Computed values

compound & space group & case & measured & functional & remark & atomic volume [Å^3/atom] \\
\hline
monoclinic C16H6Cl2N4 & P21/c & at 1.5 GPa & C16H6Cl2N4 (P21/c) at ambient pressure: volume 11.69 Å³/atom (296 K, diffraction) & r2SCAN+D4 & - & 10.3 \\
NiO2 & I41/amd & - & - & rVV10 & - & 10.4 \\
tetragonal SrTiO3 & I4/mcm & - & volume 11.84 Å³/atom (diffraction) & r2SCAN & - & 12.0 \\
cubic silver tetracyanoborate & P-43m & at 3 GPa & - & HSE06 & - & 18.0 \\
trigonal W2Sn3SSe9 & P3m1 & - & - & r2SCAN+rVV10 & - & 23.8 \\
triclinic C16H14IN3S2 & P1 & at 3 GPa & - & rVV10 & - & 9.7 \\
tetragonal FeNiLi2 & P4mm & - & - & PET-OMat-S (machine-learned potential) & - & 13.3 \\
orthorhombic MnFe3Co2Ni2 & Amm2 & at 20 GPa & - & MEAM (force field) & - & 10.5 \\
Mo2IrNiSi2 & F-43m & - & - & r2SCAN & - & 15.4 \\
rhombohedral Mg2Hg2S3Se & R3m & - & - & PET-OMat-S (machine-learned potential) & - & 25.8 \\
Ta2Mn4GeSi & P4/mmm & - & - & HSE06 & doubtful: it relaxed to a cell whose proportions differ from the given one's by over 8% & 15.8 \\
hexagonal CsNaPdSi2 & P-6m2 & - & - & PBEsol & - & 35.7 \\